Q: What does r2SCAN+rVV10 give for orthorhombic LaAuO [Pnma]?
A: The mean atomic volume is 19 Å3/atom.

Q: What does r2SCAN+U give for orthorhombic BaVO<sub>3</sub> [Cmc2<sub>1</sub>] (remark: the magnetic order is undecided)?
A: The net magnetization is 0.2 Bohr magnetons per atom.

Q: What does r2SCAN+rVV10 give for rhombohedral USb (uranium antimonide) [R-3m]?
A: The mean atomic volume is 31 Å3/atom.
In the lab, USb (Fm-3m) shows a volume of 29.45 Å³/atom (diffraction).

Q: What does DFT-PBE give for cubic Pd<sub>3</sub>In<sub>7</sub> [Im-3m]?
A: The net magnetization is 0.0 Bohr magnetons per atom.

Task: estimate the r2SCAN+rVV10 result for triclinic CuC<sub>3</sub>NH<sub>4</sub>I [P-1].
Answer: net magnetization 0.0 Bohr magnetons per atom

Q: What does r2SCANh give for orthorhombic Cs<sub>2</sub>TeS<sub>3</sub> [Pnma]?
A: The calculated VBM–CBM gap is 3.3 eV.

Q: What does DFT-r2SCAN give for tetragonal BaLaNiO<sub>4</sub> [P4/mmm] (remark: the magnetic order is undecided)?
A: The net magnetization is 0.0 Bohr magnetons per atom.

Task: estimate the DFT-r2SCAN result for tetragonal EuPb [P4/mmm].
Answer: net magnetization 0.0 Bohr magnetons per atom

Task: estimate the DFT-r2SCAN result for tetragonal Ta<sub>4</sub>Ni<sub>2</sub>C<sub>3</sub> [P4/mmm].
Answer: mean atomic volume 12 Å3/atom

Q: What does r2SCAN+rVV10 give for orthorhombic TlAuS [Cmcm]?
A: The net magnetization is 0.0 Bohr magnetons per atom.

Task: estimate the DFT-PBE result for triclinic Bi<sub>2</sub>MnS<sub>4</sub> [P-1].
Answer: maximum local magnetic moment 4.13 μ_B, net magnetization 0.00 T and magnetic energy difference ΔE = E<sub>other</sub> − E<sub>FM</sub> (lowest-energy other order) -37 meV per magnetic atom

Task: estimate the GW (G₀W₀@r2SCAN) result for β-cadmium indium selenide [I-4].
Answer: calculated VBM–CBM gap 2.1 eV
Experimentally, CdIn2Se4 (I-4) has a band gap of 1.3 eV (β, indirect, absorption edge).

Q: What does DFT-r2SCAN give for cubic RhAl (rhodium aluminide) [P2<sub>1</sub>3]?
A: The mean atomic volume is 14 Å3/atom.

Q: What does DFT-r2SCAN give for trigonal Rh<sub>2</sub>Pt<sub>5</sub>B [P3m1]?
A: The heat of formation is -0.1 eV atom⁻¹.

Q: What does DFT-HSE06 give for rhombohedral SnSb<sub>2</sub>Te<sub>4</sub> [R-3m]?
A: The calculated VBM–CBM gap is 0.5 eV.

Q: What does DFT-r2SCAN give for Co3Ga2Ge2 [R-3m]?
A: The net magnetization is 0.0 Bohr magnetons per atom.

Q: What does DFT-PBE give for tetragonal Cr<sub>2</sub>Re<sub>2</sub>Mn [I4/mmm]?
A: The maximum local magnetic moment is 2.44 μ_B, the net magnetization is 0.00 T, the magnitude of the spin polarisation of the Fermi-level density of states is 0.0 % and the magnetic energy difference ΔE = E<sub>other</sub> − E<sub>FM</sub> (lowest-energy other order) is -10 meV per magnetic atom.

Task: estimate the the RPA on formation and cohesion (on PBEsol's orbitals) result for orthorhombic Be<sub>2</sub>PN<sub>3</sub> [Cmc2<sub>1</sub>].
Answer: formation energy E<sub>f</sub> at the RPA level -1.07 eV atom⁻¹ and cohesive energy in the random-phase approximation 5.11 eV atom⁻¹

Task: estimate the DFT-r2SCAN result for orthorhombic CaO<sub>6</sub> [Fddd].
Answer: ρ 2.11 g/cm^3, decomposition energy (negative if stable) 207 meV per atom and cohesive energy (E<sub>coh</sub>) 3.47 eV atom⁻¹

Q: What does DFT-r2SCAN give for the (211) face of tetragonal Ta<sub>2</sub>Si (ditantalum silicide) [I4/mcm]?
A: The surface energy γ is 2.7 J/m².

Task: estimate the DFT-r2SCAN result for tetragonal Mn<sub>4</sub>FeH [I4/mmm].
Answer: heat of formation 0.0 eV atom⁻¹

Q: What does PBE0 give for ferruccite (NaBF4) [Cmcm]?
A: The mean atomic volume is 12 Å3/atom.
Experimentally, it has a volume of 12.11 Å³/atom (diffraction).

Q: What does DFT-r2SCAN give for GdHf3H8 [Pm-3m]?
A: The bulk modulus is 133 GPa.

Q: What does DFT-r2SCAN give for orthorhombic NaZnN [Cmme] (species: H2O)?
A: The −ΔE<sub>rxn</sub> for H<sub>2</sub>O uptake is 2.96 eV per molecule and the H<sub>2</sub>O uptake by weight in the first reaction step is 2.6 %.

Q: What does r2SCAN+U give for monoclinic FeSiO<sub>2</sub>(OH)<sub>2</sub> [Pm]?
A: The ρ is 4.14 g/cm^3 and the decomposition energy (negative if stable) is 106 meV per atom.

Q: What does rev-vdW-DF2 give for orthorhombic GaSbTe [Pmc2<sub>1</sub>]?
A: The calculated VBM–CBM gap is 1.2 eV.

Q: What does r2SCAN+rVV10 give for hexagonal U<sub>3</sub>VSb<sub>5</sub> [P6<sub>3</sub>/mcm]?
A: The maximum local magnetic moment is 2.45 μ_B, the net magnetization is 0.51 T, the magnitude of the spin polarisation of the Fermi-level density of states is 68 % and the magnetic energy difference ΔE = E<sub>other</sub> − E<sub>FM</sub> (lowest-energy other order) is 9 meV per magnetic atom.

Task: estimate the PBEsol, harmonic result for Ca3UO6 [R3].
Answer: PBEsol frequency of the lowest zone-center optical mode (imaginary given as negative) 158 cm⁻¹, highest Γ-point phonon frequency without LO-TO splitting (PBEsol) 701 cm⁻¹, PBEsol-calculated frequency of the lowest-lying cell-doubling phonon (negative for an unstable mode) 77 cm⁻¹, GGA-PBEsol frequency of the leading phonon instability (negative, 0 if absent) 0 cm⁻¹, highest phonon frequency calculated with PBEsol 706 cm⁻¹ and PBEsol mean phonon frequency ⟨ω⟩ 304 cm⁻¹

Q: What does r2SCAN+D4 give for rhombohedral Au<sub>3</sub>SeBr [R3m]?
A: The heat of formation is 0.0 eV atom⁻¹.

Task: estimate the DFT-PBE result for cubic PuRh<sub>3</sub> [Pm-3m].
Answer: ρ 13.94 g/cm^3, decomposition energy (negative if stable) -9 meV per atom, cohesive energy (E<sub>coh</sub>) 5.52 eV atom⁻¹ and N(E<sub>F</sub>) 2.65 per eV per atom

Task: estimate the r2SCAN+rVV10 result for monoclinic NaYCl<sub>4</sub> [P2/m].
Answer: heat of formation -2.5 eV atom⁻¹

Q: What does DFT-PBE give for orthorhombic BaCa<sub>6</sub>Cu [Cmcm]?
A: The mean atomic volume is 40 Å3/atom.